Computed values

vdW-DF3-opt1 run on Sr2MgSn3 (space group No. 8) finished: theoretical band gap = 0.00 eV
HISS run on Pt4Ni (space group No. 139) finished: theoretical band gap = 0.00 eV
mTASK run on Ti4GeN2 (space group No. 63) finished: theoretical band gap = 0.00 eV
HSE06 run on Hf2TaS2Se4 (space group P3m1), +1.6% uniaxial strain along [0001] finished: theoretical band gap = 0.00 eV
evGW0@r²SCAN run on ZrAs2O6F2 (space group P-3m1), -1.2% uniaxial strain along [0001] finished: theoretical band gap = 7.29 eV
r²SCAN run on WInO4 (space group No. 65), -2% uniaxial strain along [010] finished: theoretical band gap = 0.00 eV
GW (G₀W₀@r²SCAN) run on C4H12CuN2O4 (space group No. 14), at 1 GPa finished: theoretical band gap = 4.98 eV
HSE06 run on Mg8SeTe7 (space group No. 42), +0.75% biaxial strain in the (100) plane finished: theoretical band gap = 3.05 eV
LDA run on C11H8BrN3O (space group No. 2), at 1 GPa finished: theoretical band gap = 2.02 eV
LDA run on BiCl3 (space group No. 59) finished: theoretical band gap = 2.94 eV
HSE06 run on CdSnBi2 (space group Fm-3m) finished: theoretical band gap = 0.00 eV
LAK run on tetragonal SrCuO2, -3.6% biaxial strain in the (100) plane finished: theoretical band gap = 0.00 eV; vs measured: unstrained SrCuO2 (phase not stated): optical gap = 1.8 eV (charge-transfer gap)
r²SCAN run on Y3Sc3C2 (space group C2/m), C2/m order with 61% unlike pairs finished: theoretical band gap = 0.00 eV
r²SCAN+D3(BJ)-ATM run on MgRuAl (space group No. 38) finished: theoretical band gap = 0.00 eV
r²SCAN run on ScCuF6 (space group No. 166) finished: theoretical band gap = 1.16 eV
PBEsol run on MgCd2Zn2O5 (space group No. 1), -2% biaxial strain in the (001) plane (remark: doubtful: it relaxed to a cell whose proportions differ from the given one's by over 8%) finished: theoretical band gap = 0.37 eV
HSE06+D3(BJ) run on SnZr3S4Se4 (space group No. 156) (remark: doubtful) finished: theoretical band gap = 0.26 eV
evGW0@r²SCAN run on beta-InSe (space group No. 194), started as P63/mmc finished: theoretical band gap = 1.45 eV; vs measured: band gap = 1.34 eV (as the energy of the lowest free exciton, at 17 K, by optical absorption, on a single crystal)
r²SCAN run on Zn6SSe2Te3 (space group No. 38) finished: theoretical band gap = 1.43 eV
HSE06 run on TiRh7 (space group No. 225), -2% biaxial strain in the (110) plane finished: theoretical band gap = 0.00 eV
PBEsol run on Pd2PtC2 (space group No. 5), -4.5% biaxial strain in the (010) plane, other dimensions held finished: theoretical band gap = 0.00 eV
evGW@r²SCAN run on In4Al2P3Sb2As (space group No. 146), -0.75% biaxial strain in the (10-10) plane finished: theoretical band gap = 0.51 eV
r²SCAN run on double perovskite Ca2LaNbO6, -0.5% uniaxial strain along [001] finished: theoretical band gap = 3.79 eV
HSE06 run on YRuPO (space group No. 129), -0.5% biaxial strain in the (001) plane finished: theoretical band gap = 0.00 eV
r²SCAN run on Cd8SeS3Te4 (space group Pm), at 2 GPa finished: theoretical band gap = 0.47 eV
HSE06 run on Mg3CdZn2Se6 (space group No. 8), on the lattice of Mg3CdZn2S6 finished: theoretical band gap = 3.31 eV
PBEsol run on Sr2Pd4As3Pb (space group P-4m2), -0.75% biaxial strain in the (110) plane finished: theoretical band gap = 0.00 eV
PBEsol run on spinel NiCo2S4, -3% biaxial strain in the (001) plane finished: theoretical band gap = 0.00 eV; vs measured: unstrained NiCo2S4 (spinel, Fd-3m): band gap = 0 eV (metallic, no gap)
OFR2 run on CrIr3 (space group Pm-3m), +0.75% uniaxial strain along [111] finished: theoretical band gap = 0.00 eV
HSE06+D3 run on face-centered cubic Ar, at 1.5 GPa finished: theoretical band gap = 10.52 eV; vs measured: Ar (Fm-3m) at ambient pressure: band gap = 14.2 eV (exciton series limit in absorption and reflection)
PBEsol run on CuTaVO6 (space group No. 1) (remark: not the ground state; doubtful: the gap is so narrow that the bands may be crossed or inverted) finished: theoretical band gap = 0.02 eV
HSE06 run on ZnSiPBi (space group No. 9) finished: theoretical band gap = 1.09 eV